Calculations on monoclinic CoPt2TiSi4 (Pm) with MACE-MPA-0 (machine-learned potential) yield an atomic volume of 14.5 Å^3/atom.
Measurements on Sc2O3 (Ia-3) find a band gap of 6.0 eV (approximate). Calculations on A-type Sc2O3 with rSCAN yield a calculated lowest direct band-gap energy E_dir of 4.428 eV.
Experimentally, MgF2 (P42/mnm) at ambient pressure has an optical gap of 11.8 eV (single crystal, approximate one-photon absorption edge). Calculations on rutile MgF2 (P42/mnm) (at 5 GPa) with HSE06@PBE yield a calculated lowest direct band-gap energy E_dir of 9.739 eV.
With rSCAN, we obtain for orthorhombic BiIn2Ni6Sb (Pmm2) (-0.5% equibiaxial strain in (100)) a density of electronic states g(E) within roughly 0.2 eV on either side of the Fermi level of 0.546 states/eV per atom.
With LDA, we obtain for hexagonal AlB2N3 (P6_3mc) (+1% equibiaxial strain in (0001)) a strain along the (0001) plane normal of -0.249 %.
Calculations on rhombohedral AgMo (R-3m) with PBEsol (remark: doubtful: it includes the strain energy of another functional's geometry) yield a ΔE relative to Cmmm of 9.99 meV atom⁻¹.
Calculations on orthorhombic CrO3 (Ama2) with PBE+D3(BJ) (remark: doubtful) yield an electron effective mass m* of 6.75 m_0.
With PBE, we obtain for monoclinic Ta2ZrCdO8 (Cm) an electron effective mass m* of 1.18 m_0.
Calculations on tetragonal Zr2N2O (I4/mmm) (pressure: 4.5 GPa) with PET-MAD-S 1.6 (machine-learned potential) yield an atomic volume of 17.3 Å^3/atom.
Calculations on rhombohedral ZnSiN2 (R3m) with LDA yield a harmonic mean of the directional hole effective masses of 0.621 m_0.
Calculations on trigonal Nb2TaZrN4 (P3m1) (+1.2% equibiaxial strain in (0001)) with LAK yield a density of electronic states g(E) within roughly 0.2 eV on either side of the Fermi level of 0.248 states/eV per atom.
With r2SCAN+rVV10, we obtain for Pb2BiTaO6 (Pmm2) an electron effective mass m* of 0.54 m_0.
With LDA, we obtain for GaAl2As3 (P3m1) (+0.8% uniaxial strain along [1-100]) a harmonic mean of the directional hole effective masses of 0.189 m_0, an E_strain of 0.498 meV atom⁻¹ and a tension-positive uniaxial stress of 0.899 GPa.
Calculations on trigonal Bi3Sb3Se4S2 (P3m1) (pressure: 4.5 GPa) with PBEsol+D3(BJ) yield a density of electronic states g(E) within roughly 0.4 eV on either side of the Fermi level of 0.160 states/eV per atom.
With PET-OMat-S (machine-learned potential), we obtain for HfWN2 (P3m1) an atomic volume of 13.5 Å^3/atom.
With PBE+D3(BJ), we obtain for hexagonal NbWO4 (P-6m2) (-2% equibiaxial strain in (0001)) (remark: doubtful) an E_strain of 19.48 meV atom⁻¹.
In experiments on ScN (Fm-3m), the highest zone-centre phonon is 340.7 cm⁻¹ (film, spectroscopic ellipsometry). Calculations on ScN (P63/mmc) with PBE (remark: without LO-TO splitting) yield an ω_max(Γ) of 498 cm⁻¹.
Calculations on cubic Si3C5 (P-43m) (-0.75% equibiaxial strain in (001)) with SevenNet-l3i5 (machine-learned potential) yield an atomic volume of 9.3 Å^3/atom.
With LDA, we obtain for orthorhombic CoCrBr4 (Cmmm) (pressure: 2 GPa) a magnetization M of 0.17 Bohr magnetons per atom.
Experimentally, NiO (Fm-3m) has a volume of 9.12 Å³/atom (diffraction). Calculations on rhombohedral NiO (R-3m) with RPBE yield an atomic volume of 9.5 Å^3/atom.
With MACE-MPA-0 (machine-learned potential), we obtain for rhombohedral MoTiCN (R3m) an atomic volume of 9.9 Å^3/atom.
With LDA, we obtain for trigonal Ga2S2Se (P-3m1) (in the Sc2S2Se lattice) a calculated band gap of 0.00 eV.
Calculations on orthorhombic AgNb (Cmmm) with LDA yield a density of electronic states g(E) within roughly 0.2 eV on either side of the Fermi level of 0.755 states/eV per atom and an average Fermi velocity of 5.455 10⁵ m/s.
With PET-OMat-S (machine-learned potential), we obtain for monoclinic NiCoRu2Si8 (Cm) a B0 of 161 GPa.
Experimentally, GaBO3 (R-3c) has a volume of 8.53 Å³/atom (100 K, diffraction). Calculations on calcite-type GaBO3 (R-3c) with MACE-MPA-0 (machine-learned potential) yield an atomic volume of 9.0 Å^3/atom.
Calculations on orthorhombic CuMg2 (Fddd) (under uniaxial strain of +2% in the [010] direction) with PET-OMat-S (machine-learned potential) yield an E_strain of 1.687 meV atom⁻¹ and a tension-positive uniaxial stress of 1.480 GPa.
With PBE+D3(BJ), we obtain for monoclinic NbGaSe4 (P2/m) a smallest first-neighbour distance of gallium of 2.532 Å and a longest Ga bond length in the first coordination shell of 2.754 Å.
Calculations on AuAg2In2 (Aea2) (at 8 GPa) with r²SCAN yield a lattice parameter a of 7.334 Å, a b lattice parameter of 5.662 Å, a lattice parameter c of 9.420 Å, a ρ of 10.91 g/cc, an average nearest-neighbor distance of 2.705 Å and a smallest first-neighbour distance of silver of 2.694 Å.
With PBE+D3(BJ), we obtain for Al4AsSb3 (I-42m) (-2.4% biaxial strain in the (001) plane) an electron effective mass m* of 0.33 m_0.
With PBE+D3(BJ), we obtain for monoclinic TaZr2TiSe8 (C2/m) (+1.5% equibiaxial strain in (100)) a longest Se bond length in the first coordination shell of 2.671 Å and a strain along the (100) plane normal of -0.654 %.
Calculations on zircon-type ScPO4 (I41/amd) (+2% biaxial strain in the (001) plane) with PBE yield a strain along the (001) plane normal of -1.073 %.
Calculations on SbVBr8 (P2) (-4.5% biaxial strain in the (010) plane) with PBE+D3(BJ) yield a calculated band gap of 0.16 eV.